Computed values

ordered InP0.75Sb0.25 [Pmm2], As_P (site 1 of 2), 1 in 12
functional: HSE
calculated widest gap near the Fermi level: 0.535 eV
calculated gap between filled and empty levels: 0.535 eV

silver zinc iodide (Ag2ZnI4) [Pmn2_1], Hg_Zn, 1 in 4
functional: r2SCAN+D4
calculated widest gap near the Fermi level: 2.055 eV
calculated gap between filled and empty levels: 2.055 eV

Mg3CdZn4O8 [P3m1], neutral Zn-on-Mg antisite (site 2 of 3), 48-atom cell
functional: CAM-B3LYP
calculated widest gap near the Fermi level: 5.138 eV
calculated gap between filled and empty levels: 5.138 eV

ordered Hg0.25Zn0.75O [Pmn2_1], Au_Hg, 1 in 4
functional: HISS
calculated widest gap near the Fermi level: 1.608 eV
calculated gap between filled and empty levels: 1.608 eV
net spin moment of the cell: 1 μB
largest spin moment on one atom: 0.421 μB

VLiN2 [I-42d], Sn_V, 1 in 10
functional: DD-RSH-CAM
remark: doubtful: the k-mesh, or the interpolation on it, may be too coarse
calculated widest gap near the Fermi level: 2.152 eV
calculated gap between filled and empty levels: 0.286 eV

Ga3Al3AsSb5 [Pm], neutral Ga vacancy (site 3 of 3), 24-atom cell
functional: r²SCAN
calculated widest gap near the Fermi level: 0.353 eV
calculated gap between filled and empty levels: 0.000 eV

scheelite-type zirconium(IV) silicate, Ir_Si, 25% Ir
functional: r²SCAN
calculated widest gap near the Fermi level: 1.485 eV
calculated gap between filled and empty levels: 0.444 eV
lab value: undoped ZrSiO4 (I41/amd): band gap 7.1 eV (estimate from synchrotron-excited luminescence spectra)

silver thioaluminate (AgAlS2) [P3m1], Ru_Ag, 1 in 9
functional: GGA-PBEsol
calculated widest gap near the Fermi level: 0.331 eV
calculated gap between filled and empty levels: 0.104 eV
lab value: undoped AgAlS2 (chalcopyrite, I-42d): band gap 3.13 eV

NaLiTa2S4 [P-3m1]
functional: DD-RSH-CAM
calculated widest gap near the Fermi level: 1.267 eV
calculated gap between filled and empty levels: 1.267 eV

Ga2In5P5As2 [Imm2], Sb_As (next to 4 In), 1 in 4
functional: HSE
calculated widest gap near the Fermi level: 0.915 eV
calculated gap between filled and empty levels: 0.915 eV

Mn2Ca2O2SSe [P1], neutral V_Mn (9-fold site), 32-atom cell
functional: HSE
calculated widest gap near the Fermi level: 1.368 eV
calculated gap between filled and empty levels: 1.127 eV
net spin moment of the cell: 3 μB
largest spin moment on one atom: 4.133 μB

Ba2HfSe4 [P21/m], neutral Li interstitial, 28-atom cell
functional: HSE
calculated widest gap near the Fermi level: 2.870 eV
calculated gap between filled and empty levels: 0.000 eV

ZrAg2Rb2Se2Te2 [C2], neutral Te_Ag (site 2 of 2), 36-atom cell
functional: r2SCAN+D3(BJ)-ATM
calculated widest gap near the Fermi level: 1.149 eV
calculated gap between filled and empty levels: 0.143 eV

ordered Ga0.2Al0.8As0.2Sb0.8 [R3m], Te_Sb (site 3 of 4), 1 in 28
functional: HSE
calculated widest gap near the Fermi level: 0.487 eV
calculated gap between filled and empty levels: 0.000 eV

K4IrO4 [C2/m]
functional: HSE
calculated widest gap near the Fermi level: 2.273 eV
calculated gap between filled and empty levels: 2.273 eV
largest spin moment on one atom: 1.432 μB

ordered In0.5Ga0.25Al0.25N [P-42m], Pb_Ga, 1 in 4
functional: MVS
remark: doubtful
calculated widest gap near the Fermi level: 1.042 eV